DFT results

compound, symmetry, system, observed, functional, volume per atom [Å³ per atom]
ordered W0.75Mo0.25, "Fm-3m, cubic", -, -, HSE, 15.7
BaMgAl, I4/mmm, -2% uniaxial strain along [110], -, HSEsol, 30.8
VFe4AlSi2, R-3m, -, -, HSE, 10.5
InGa2Se2, "R3m, rhombohedral", -, -, GGA-PBEsol, 22.2
β-manganese monoboride, -, -, "volume 8.59 Å³/atom (300 K, diffraction)", PET-OMat-S (machine-learned potential), 8.4
lithium orthoniobate, "I4/mmm, tetragonal", at p = 6 GPa, "Li3NbO4 (C2/m) at ambient pressure: volume 9.39 Å³/atom (20 K, diffraction)", r²SCAN, 8.5
Si4C3Ge, "Pmm2, orthorhombic", -, -, MS-B86bl, 12.4
Ba2Fe2Rh2BiAs3, "C2, monoclinic", -, -, MS-B86bl, 21.9
LaY3O6, "R3, rhombohedral", -, -, r²SCAN, 15.2
LiMgZrAu, "F-43m, cubic", -, -, SCAN+rVV10, 17.4
Sc3AlO, "Pm-3m, cubic", -, -, WC, 16.3
bismuth sulfobromide, "P63mc, hexagonal", -, BiSBr (Pnma): volume 26.00 Å³/atom (diffraction), rev-vdW-DF2, 29.9
GaAl4NAs4, "Imm2, orthorhombic", at p = 6 GPa, -, GFN1-xTB (tight binding), 18.2
BeO2, Pa-3, -, -, r2SCAN+D3(BJ), 6.5
Pt2HfGe2, I4/mmm, -, -, r²SCAN, 17.3
LaGa6Al, "P4/mmm, tetragonal", -, -, GGA-PBEsol, 19.6
Sc2InS, "C2/m, monoclinic", -, -, r²SCAN, 20.9
ordered Sn0.1875Si0.3125Ge0.5, "R3m, rhombohedral", -, -, GGA-PBEsol, 23.9
NaBaAgSnTe3S, "P1, triclinic", -, -, r²SCAN, 33.0
W2TaAl, P42/mmc, -, -, LDA+SOC, 15.4
ordered SrS0.5Se0.5, "R3m, rhombohedral", -, -, PET-OMat-S+D3(BJ) (machine-learned potential), 28.6
LiCl, P63mc, -, LiCl (Fm-3m): volume 17.00 Å³/atom (diffraction), HSE, 20.6
WAlO4, "C2/m, monoclinic", "(001) biaxial strain, ε = +2%", unstrained WAlO4 (C2/m): volume 9.78 Å³/atom (diffraction), GGA-PBEsol, 10.1
In3Al2AsSb4, R3m, at 2 GPa, -, optPBE-vdW, 31.5